DFT results

We ran DFT-PBEsol on AuMnSb [P4/nmm] and found that its density of states within about 0.2 eV of the Fermi level is 0.547 states/eV per atom, its spin polarisation near the Fermi level is -14.06 % and its largest spin moment on one atom is 3.344 μB. In the lab, AuMnSb (F-43m) shows an ordered moment of 4.2 μB (for Mn).
When a 2D slab of NbMoTe4 (+4% biaxial strain in its plane) is calculated with DFT-PBEsol, the density of states within about 0.2 eV of the Fermi level is 0.766 states/eV per atom and the mean in-plane stress, positive in tension is 2.756 N/m.